Computed values

| Crystal | Symmetry | System | experiment | Theory | Remark | Result |
|---|---|---|---|---|---|---|
| orthorhombic CuMnRhSe<sub>4</sub> | Imma, #74 | - | - | r2SCAN meta-GGA | not the ground state | average DOS within approximately ±0.4 eV of the Fermi level 0.370 states/eV per atom; near-E<sub>F</sub> spin polarization 49.01 %; max. atomic spin moment m<sub>s</sub> 3.595 Bohr magnetons |
| SrNiAl2 | R3m | (11-20) surface, 4.2 Å film | - | HSE06 hybrid DFT | - | WF 3.50 eV |
| orthorhombic InGaO<sub>3</sub> | Cmc2<sub>1</sub>, #36 | - | - | HSE06+D3(BJ) | - | strong-absorption onset (α = 10 μm⁻¹) 4.503 eV; optical reflectivity at a wavelength of 589 nm 9.739 %; refractive index at 589 nm 1.907; k (589 nm) 0.000; refractive index at 193 nm 2.059; k (193 nm) 0.395 |
| monoclinic Ca<sub>6</sub>S<sub>5</sub> | C2/m, #12 | (010) slab, film thickness 11.9 Å | - | HSE06 hybrid DFT | - | E<sub>vac</sub> − E<sub>CBM</sub> 2.00 eV |
| orthorhombic Mg<sub>3</sub>CuZn<sub>2</sub>CdSi<sub>2</sub> | Amm2, #38 | - | - | r2SCAN meta-GGA | - | E<sub>form</sub> -0.04 eV/atom |
| BaZnO2 | Pna21 | - | BaZnO2 (P3121): volume = 17.00 Å³/atom (diffraction) | DFT (PBEsol) | - | mean atomic volume 16.7 Å³ per atom |
| rhombohedral RaRhF<sub>6</sub> | R-3m, #166 | (11-20) slab, film thickness 7.6 Å | - | HSE06 hybrid DFT | - | calculated band gap 2.41 eV |
| tetragonal Fe<sub>2</sub>Co | I4/mmm, #139 | Ni<sub>Co</sub>, 1 in every 9 substituted | - | PET-OMat-S (machine-learned potential) | - | substitution energy 0.26 eV |